HSE06 predicts that α-GeTe (space group R3m) (+0.5% uniaxial strain along [1-100]) has an atomic volume of 28 Å^3/atom. Experiment gives unstrained GeTe (Fm-3m) a volume of 26.81 Å³/atom (diffraction).

r²SCAN-L gives CaGe (space group Cmcm, orthorhombic) (biaxially strained by +3% in the (001) plane) an atomic volume of 26 Å^3/atom.

SevenNet-l3i5 (machine-learned potential) gives InLu₂Zn (space group P4/mmm, tetragonal) (remark: doubtful: it relaxed to a cell whose proportions differ from the given one's by over 8%) an atomic volume of 23 Å^3/atom.

HSE06 gives NbSi₄Ti₄V (space group P4/m, tetragonal) an atomic volume of 15 Å^3/atom.

rVV10 gives C₂O₄Si (space group C2/c, monoclinic) an atomic volume of 13 Å^3/atom.

PBEsol predicts that HfN₂STi (space group I4mm, tetragonal) (biaxially strained by +1% in the (001) plane) has an atomic volume of 18 Å^3/atom.

r2SCAN gives Sc4PAsBi2 (space group P2/m) (at 1 GPa) an atomic volume of 23 Å^3/atom.

PBEsol predicts that Al₃AsP₂ (space group I4̄m2, tetragonal) has an atomic volume of 21 Å^3/atom.

Stillinger-Weber (force field) predicts that Cd₂SeTe₃Zn₂ (space group R3m, rhombohedral) has an atomic volume of 29 Å^3/atom.

MACE-MPA-0 (machine-learned potential) predicts that AlAsB₃P₃ (space group Amm2, orthorhombic) (4.5 GPa) has an atomic volume of 14 Å^3/atom.

r²SCAN+D3(BJ) gives Zr3Sn2S5Se5 (space group P3m1) an atomic volume of 24 Å^3/atom.

PBEsol predicts that Cs₂S₄SnTh (space group P2/m, monoclinic) has an atomic volume of 30 Å^3/atom.

HISS predicts that InPd₅ (space group P6̄2m, hexagonal) has an atomic volume of 16 Å^3/atom.

PBEsol gives Mg₂O₃SZr (space group Cm, monoclinic) an atomic volume of 15 Å^3/atom.

r²SCAN+D3(BJ) gives bismuth oxytelluride (Bi₂O₂Te) (space group I4/mmm, tetragonal) (+1% uniaxial strain parallel to [001]) an atomic volume of 20 Å^3/atom.

EAM (force field) gives Pd₂Ta₅ (space group I4/mmm, tetragonal) (biaxially strained by +0.8% in the (001) plane) an atomic volume of 18 Å^3/atom.

PBEsol gives rock-salt InP (space group Fm-3m) (-0.5% biaxial strain in the (110) plane) an atomic volume of 20 Å^3/atom. Experiment gives unstrained InP (F-43m) a volume of 25.03 Å³/atom (diffraction).

HSE06+D3(BJ) gives SSb₃ScSe₄Te (space group Pm, monoclinic) an atomic volume of 25 Å^3/atom.

MACE-MPA-0 (machine-learned potential) gives hexagonal lithium phosphide (3 GPa) an atomic volume of 14 Å^3/atom. When Li3P (P63/mmc) at ambient pressure is measured, the volume is 14.63 Å³/atom (167 K, diffraction).

MACE-MPA-0 (machine-learned potential) predicts that SnTi₂Zn (space group I4/mmm, tetragonal) has an atomic volume of 17 Å^3/atom.

HISS gives In₂OSi (space group I4̄2d, tetragonal) an atomic volume of 21 Å^3/atom.

r2SCAN gives CoF₆Sr (space group R3̄m, rhombohedral) (+2.25% uniaxial strain parallel to [11̄00]) an atomic volume of 13 Å^3/atom.

CHGNet 0.3.0 (machine-learned potential) gives zinc-blende ZnSe an atomic volume of 24 Å^3/atom. In the lab, it shows a volume of 22.55 Å³/atom (diffraction).

r²SCAN+D3(BJ) predicts that zirconium ditelluride (ZrTe₂) (space group R3̄m, rhombohedral) (-1.2% uniaxial strain parallel to [112̄0]) has an atomic volume of 32 Å^3/atom.